First-principles data

[TPSS] cubic antiperovskite ZnMn3C, no spin: density of electronic states g(E) within roughly 0.4 eV on either side of the Fermi level = 1.594 states/eV per atom
[GFN1-xTB (tight binding)] BiTe (P63/mmc), started as NiAs type: relative total energy (P-3m1 phase taken as zero) = 227.6 meV/atom
[PET-MAD-S 1.6 (machine-learned potential)] YSc2InAs4 (I4/mmm): K0 = 76 GPa
[HSE06] CuAgSe (Cmcm): theoretical band gap = 0.76 eV
[r2SCAN] HfTa2NbN4 (P-6m2), P-6m2 order with 40% unlike pairs (remark: doubtful: it includes the strain energy of another functional's geometry): total energy with respect to the P3m1 configuration with 20% unlike-atom pairs = -6.509 meV/atom
[PBEsol] MnCdSe2 (Cm): unit-cell edge length a = 7.166 Å, unit-cell parameter b = 4.209 Å, c = 6.838 Å, D_calc = 5.238 g/cm^3, mean distance to the closest neighbouring atom = 2.518 Å, ∠(a, c) of the conventional cell = 90.62 degrees
[MACE-MPA-0 (machine-learned potential)] NbTaN (Cm), -1.6% biaxial strain in the (001) plane: strain energy = 8.016 meV/atom, mean biaxial stress (tension positive) = -5.900 GPa
[PBE] monoclinic NbAlO4 (C2/m), +1% uniaxial strain along [001], other dimensions held (remark: doubtful): electron effective mass = 1.29 m_e
[PET-OMat-S (machine-learned potential)] GaCe3 (Pm-3m): enthalpy of formation = -0.24 eV per atom
[PET-OMat-S+D3(BJ) (machine-learned potential)] γ-InSe (R3m): volume = 29.3 Å3/atom
[PBEsol] ordered AlP0.75As0.25 (Cm) (remark: doubtful): electron effective mass = 0.31 m_e
[r2SCAN] WReS2Se2 (P3m1): theoretical band gap = 0.00 eV
[r2SCAN] Au3Mg (Pm-3m) (remark: doubtful): average electron speed at the Fermi level = 11.20 10⁵ m/s
[PBEsol] Pb2SnHgTe4 (P4/mmm), +1.5% biaxial strain in the (110) plane: ε⊥ (normal to the (110) plane) = -0.389 %
[HSE06@PBE] Mo2W2S5Se3, isolated sheet: theoretical direct gap Eg,dir = 2.121 eV
[PBEsol] Ba3Si6N4O9 (P3), -1.5% biaxial strain in the (0001) plane: theoretical band gap = 4.45 eV
[PBEsol] B2CS (R3m), +2.4% biaxial strain in the (11-20) plane: volume = 9.3 Å3/atom
[PBE] NiPtFeMn (Cmmm), at 1.5 GPa: density of electronic states g(E) within roughly 0.2 eV on either side of the Fermi level = 0.808 states/eV per atom, spin polarisation in the vicinity of the Fermi level = 20.17 %, highest spin moment of any atom = 2.685 μ_B
[PBEsol] Cs2NaSbCl6 double perovskite (Fm-3m): hole effective mass mh* harmonically averaged over directions = 2.060 m_e, polycrystalline shear modulus in the Voigt-Reuss-Hill approximation = 10.78 GPa, VRH-averaged elastic modulus E = 27.58 GPa, C11 = 43.31 GPa, C12 = 9.50 GPa
[PBE] ordered Hf0.5Zr0.5N (P-3m1), P-3m1 order with 38% unlike pairs: theoretical band gap = 0.00 eV
[LDA] VRuO4 (Cmmm): density of electronic states g(E) within roughly 0.2 eV on either side of the Fermi level = 0.577 states/eV per atom
[PBEsol] bridgmanite (MgSiO3): longest center-to-vertex distance in the Si coordination polyhedron = 1.807 Å
[PBE] InP: volume = 26.5 Å3/atom [expt.: volume 25.03 Å³/atom (diffraction)]
[PBE] TaNbC2 (P-6), at 5 GPa: volume = 12.0 Å3/atom
[PBE0] InF3 (Pm-3m): theoretical direct gap Eg,dir = 7.578 eV [expt.: InF3 (R-3c): band gap 8.2 eV]
[r2SCAN] Heusler MnNi2Ge: net spin moment = 1.08 μB/atom
[PBEsol] PtGe (P213): volume = 16.2 Å3/atom [expt.: PtGe (Pnma): volume 16.14 Å³/atom (diffraction)]
[PET-OMat-S (machine-learned potential)] Al2Ga2N3Sb (P3m1) (remark: without LO-TO splitting): ω_max(Γ) = 699 cm^-1
[GFN1-xTB (tight binding)] α-Si3N4, -2.25% biaxial strain in the (0001) plane, other dimensions held: strain energy = 16.30 meV/atom, mean biaxial stress (tension positive) = -10.53 GPa
[PBE] FeAuK2H6 (P4/mmm) (remark: doubtful): c = 9.415 Å, mean Au-site bond distance (CN = 4) = 1.825 Å
[GW (G0W0 from PBE)] ordered Sn0.5Ge0.5N (Ima2): theoretical direct gap Eg,dir = 2.210 eV
[PBEsol] ScNi (Pm-3m), -1.5% biaxial strain in the (001) plane: average electron speed at the Fermi level = 6.147 10⁵ m/s, mean biaxial stress (tension positive) = -3.139 GPa